First-principles data

Formula  Symmetry  Functional  Result  lab value
gadolinium gallium garnet (Gd3Ga5O12)  -  DFT (PBEsol)  longitudinal sound speed 6.20 km s⁻¹; speed of sound (shear) 3.36 km s⁻¹; Debye temp. 490 K  longitudinal speed of sound = 6.393 km/s (garnet, single crystal, 298 K, Hill average of single-crystal constants, adiabatic, ultrasonic pulse), transverse speed of sound = 3.529 km/s (garnet, single crystal, 298 K, Hill average of single-crystal constants, adiabatic, ultrasonic pulse), Debye temperature = 512 K (garnet, single crystal, from elastic constants, from measured elastic constants, Brillouin scattering)
rutile SnO2  -  revPBE+D3  longitudinal sound speed 6.58 km s⁻¹; speed of sound (shear) 3.52 km s⁻¹; Debye temp. 491 K  longitudinal speed of sound = 7.02 km/s (rutile), transverse speed of sound = 3.818 km/s (rutile, 298 K, Hill average from single-crystal constants, ultrasonic pulse), Debye temperature = 570 K
NaV2O4  C2/c  LAK  longitudinal sound speed 6.39 km s⁻¹; speed of sound (shear) 3.69 km s⁻¹; Debye temp. 490 K  -
rock-salt KF  -  DFT (PBE)  longitudinal sound speed 4.60 km s⁻¹; speed of sound (shear) 2.62 km s⁻¹; Debye temp. 318 K  longitudinal speed of sound = 4.63 km/s (NaCl structure, polycrystal, derived from elastic constants and density, VRH average), transverse speed of sound = 2.548 km/s (NaCl structure, polycrystal, derived from elastic constants and density, VRH average), Debye temperature = 336 K (measured at about half the Debye temperature)
Mg2Si  Fm-3m  DFT (PBE)  longitudinal sound speed 7.63 km s⁻¹; speed of sound (shear) 4.80 km s⁻¹; Debye temp. 566 K  Debye temperature = 578 K (from elastic constants, from measured elastic constants)
CrP4  C2/c  BEEF-vdW  longitudinal sound speed 7.35 km s⁻¹; speed of sound (shear) 4.76 km s⁻¹; Debye temp. 608 K  -
CaMn2O4 marokite  -  rVV10  longitudinal sound speed 6.56 km s⁻¹; speed of sound (shear) 3.81 km s⁻¹; Debye temp. 558 K  -
hexagonal LuCo3B2  P6/mmm, hexagonal  r2SCAN meta-GGA  longitudinal sound speed 6.47 km s⁻¹; speed of sound (shear) 3.82 km s⁻¹; Debye temp. 576 K  Debye temperature = 476 K (calorimetric, specific heat)
tetragonal LaCoGe3  I4mm, tetragonal  revPBE+D3  longitudinal sound speed 4.99 km s⁻¹; speed of sound (shear) 2.86 km s⁻¹; Debye temp. 361 K  -
fcc Ca  -  r²SCAN+rVV10  longitudinal sound speed 4.39 km s⁻¹; speed of sound (shear) 2.41 km s⁻¹; Debye temp. 219 K  longitudinal speed of sound = 4180 m/s (fcc (A1), 348 K), transverse speed of sound = 2.49 km/s, Debye temperature = 230 K (fcc)
tetragonal TlInTe2  I4/mcm, tetragonal  rVV10  longitudinal sound speed 2.48 km s⁻¹; speed of sound (shear) 1.37 km s⁻¹; Debye temp. 139 K  Debye temperature = 148 K (TlSe type)
LiF  -  BEEF-vdW  longitudinal sound speed 7.04 km s⁻¹; speed of sound (shear) 4.26 km s⁻¹; Debye temp. 677 K  longitudinal speed of sound = 7.2 km/s (298 K), transverse speed of sound = 4.305 km/s (NaCl structure, polycrystal, derived from elastic constants and density, VRH average), Debye temperature = 732 K (calorimetric, low-temperature limit)
γ′-Ni3Al  Pm-3m, cubic  r²SCAN+rVV10  longitudinal sound speed 6.70 km s⁻¹; speed of sound (shear) 3.67 km s⁻¹; Debye temp. 540 K  Debye temperature = 360 K (X-ray diffraction)
rock-salt KBr  -  SCAN  longitudinal sound speed 3.21 km s⁻¹; speed of sound (shear) 1.79 km s⁻¹; Debye temp. 174 K  longitudinal speed of sound = 3.08 km/s (at 298 K), transverse speed of sound = 1.685 km/s (NaCl structure, polycrystal, derived from elastic constants and density, VRH average), Debye temperature = 174 K (calorimetric, limit T to 0 K)
half-Heusler ZrCoSb  F-43m  r²SCAN+D4  longitudinal sound speed 5.71 km s⁻¹; speed of sound (shear) 3.28 km s⁻¹; Debye temp. 409 K  longitudinal speed of sound = 5.623 km/s, transverse speed of sound = 3.144 km/s (half-Heusler, ceramic), Debye temperature = 392 K (polycrystal, from elastic constants, from speeds of sound)
LuNiC2  Amm2  r2SCAN meta-GGA  longitudinal sound speed 5.88 km s⁻¹; speed of sound (shear) 3.42 km s⁻¹; Debye temp. 496 K  LuNiC2 (monoclinic CDW superstructure, Cm): Debye temperature = 500 K (single crystal, calorimetric, low temperature specific heat)
YCo3B2  P6/mmm  BEEF-vdW  longitudinal sound speed 7.12 km s⁻¹; speed of sound (shear) 4.13 km s⁻¹; Debye temp. 612 K  Debye temperature = 573 K (calorimetric, specific heat)
A15 Nb3Ir  -  r²SCAN+D4  longitudinal sound speed 5.79 km s⁻¹; speed of sound (shear) 3.12 km s⁻¹; Debye temp. 400 K  Debye temperature = 409 K (polycrystal, calorimetric, low-temperature specific heat)
Pt  -  DFT (PBEsol)  longitudinal sound speed 4.16 km s⁻¹; speed of sound (shear) 1.71 km s⁻¹; Debye temp. 233 K  longitudinal speed of sound = 4.15 km/s, transverse speed of sound = 1.67 km/s (polycrystal, 293 K), Debye temperature = 230 K (moderate-temperature value)
hcp Re  -  r2SCAN meta-GGA  longitudinal sound speed 5.49 km s⁻¹  longitudinal speed of sound = 5.36 km/s (298 K)
cubic NaBrO3  P2_13, cubic  revPBE  longitudinal sound speed 3.32 km s⁻¹; speed of sound (shear) 1.96 km s⁻¹; Debye temp. 249 K  longitudinal speed of sound = 4 km/s (298 K), transverse speed of sound = 2.235 km/s (cubic, single crystal, 298 K, Hill average of single-crystal constants, adiabatic, ultrasonic pulse), Debye temperature = 217 K (from elastic constants, BrO3 counted as one unit)
C16 Zr2Ni  I4/mcm  revTPSS  longitudinal sound speed 4.70 km s⁻¹; speed of sound (shear) 1.87 km s⁻¹; Debye temp. 238 K  longitudinal speed of sound = 4.3 km/s (tetragonal CuAl2-type, 300 K, ultrasonic sound velocity), transverse speed of sound = 1.801 km/s (tetragonal CuAl2-type, 300 K, ultrasonic sound velocity), Debye temperature = 228 K (polycrystal, 295 K, from elastic constants, from measured room-temperature speeds of sound)
cubic BaSnO3  -  SCAN  longitudinal sound speed 6.39 km s⁻¹; speed of sound (shear) 3.79 km s⁻¹; Debye temp. 517 K  longitudinal speed of sound = 6150 m/s, or 6.15 km/s (cubic, single crystal, 298 K), transverse speed of sound = 3333 m/s (cubic, single crystal, 298 K), Debye temperature = 522 K (ceramic, from elastic constants, 95% dense, ultrasonic pulse-echo)
orthorhombic CaMgSi  Pnma, orthorhombic  DFT (PBEsol)  longitudinal sound speed 6.89 km s⁻¹; speed of sound (shear) 4.28 km s⁻¹; Debye temp. 498 K  -